Simulation summary

PBE+D3 run on orthopyroxene-type manganese metagermanate (remark: D3 may have made this false; in its own antiferromagnetic order) finished: net moment = 0.00 μB/atom
DFT (PBE) run on monoclinic NaO6Si2V [C2/c, No. 15] (remark: in its own antiferromagnetic order) finished: net moment = 0.00 μB/atom
r2SCAN+U run on PbFe12O19 [P63/mmc] finished: net moment = 0.62 μB/atom; vs measured: saturation moment per atom = 0.613 μB (M-type hexagonal ferrite, per formula unit, at 0 K)
HSE06+D3 run on Gd5Si3 [P63/mcm] finished: net moment = 4.75 μB/atom
DFT (PBEsol) run on delta3-molybdenum mononitride finished: net moment = 0.00 μB/atom
r2SCAN+rVV10 run on cubic niobium metal [Im-3m, No. 229] finished: net moment = 0.00 μB/atom
DFT-LDA run on tetragonal Fe2Ge3 [P-4c2, No. 116] finished: net moment = 0.00 μB/atom
B3LYP run on cubic europium difluoride [Fm-3m, No. 225] (remark: in its own antiferromagnetic order) finished: net moment = 0.00 μB/atom
r2SCANh run on tetragonal EuIr2Si2 [I4/mmm, No. 139] (remark: in its own antiferromagnetic order) finished: net moment = 0.00 μB/atom
PBE0 run on pyrite-type manganese ditelluride (remark: in its own antiferromagnetic order) finished: net moment = 0.00 μB/atom
rev-vdW-DF2 run on C15 ZrV2 [Fd-3m] finished: net moment = 0.00 μB/atom
vdW-DF3-opt2 run on C14 GdRu2 finished: net moment = 2.28 μB/atom; vs measured: saturation moment per atom = 2.12 μB (C14)
DFT (PBE) run on tetragonal Fe2B [I4/mcm] finished: net moment = 1.22 μB/atom; vs measured: saturation moment per atom = 1.27 μB (extrapolated to 0 K)
vdW-DF3-opt2 run on ScOs2 [P63/mmc] finished: net moment = 0.00 μB/atom
HSEsol run on 1T-titanium ditelluride [P-3m1, No. 164] finished: net moment = 0.00 μB/atom
DFT (PBE) run on cubic NiSbTi [F-43m, No. 216] finished: net moment = 0.00 μB/atom
B3LYP run on USi3 [Pm-3m] (remark: in its own antiferromagnetic order) finished: net moment = 0.00 μB/atom
r2SCAN0 run on full-Heusler Co2SiTi finished: net moment = 0.50 μB/atom; vs measured: saturation moment per atom = 0.49 μB (L2_1 Heusler, 5 K, SQUID magnetometry)
BLYP run on clinopyroxene CrGe2LiO6 [P2_1/c, No. 14] (remark: in its own antiferromagnetic order) finished: net moment = 0.00 μB/atom
rev-vdW-DF2 run on EuZn2P2 [P-3m1] finished: net moment = 1.40 μB/atom; vs measured: saturation moment per atom = 1.4 μB (trigonal anti-La2O3 (CaAl2Si2) type, single crystal, in a saturating field, magnetisation versus field)
r2SCAN+U run on rhombohedral gadolinium iron borate [R32, No. 155] (remark: in its own antiferromagnetic order) finished: net moment = 0.00 μB/atom
RPBE run on rhodochrosite (manganese(II) carbonate) (remark: in its own antiferromagnetic order) finished: net moment = 0.00 μB/atom
revPBE run on UAs2 [P4/nmm] (remark: in its own antiferromagnetic order) finished: net moment = 0.00 μB/atom
LAK run on barringerite (diiron phosphide) (remark: in its own antiferromagnetic order) finished: net moment = 0.00 μB/atom; vs measured: saturation moment per atom = 0.98 μB (single crystal, 4.2 K, magnetization along the principal axes)
MS2 run on rock salt uranium monoxide finished: net moment = 1.00 μB/atom
HSE06+D3 run on tetragonal manganese germanium diphosphide [I-42d, No. 122] (remark: D3 may have made this false; in its own antiferromagnetic order) finished: net moment = 0.00 μB/atom
DFT (PBE) run on trigonal ferrous bromide [P-3m1, No. 164] finished: net moment = 1.33 μB/atom; vs measured: saturation moment per atom = 1.416 μB (in a saturating field, 4.2 K, magnetization above the metamagnetic transition at 3.15 T)
r2SCAN0 run on Zr2Co [I4/mcm] finished: net moment = 0.00 μB/atom
MS2 run on face-centered cubic palladium finished: net moment = 0.47 μB/atom
MS2 run on full-Heusler Ni2SnV (remark: in its own antiferromagnetic order) finished: net moment = 0.00 μB/atom
AM05 run on monoclinic niobium triselenide [P2_1/m, No. 11] finished: net moment = 0.00 μB/atom
PBE+U run on orthorhombic ferrous sulphate [Pnma, No. 62] (remark: in its own antiferromagnetic order) finished: net moment = 0.00 μB/atom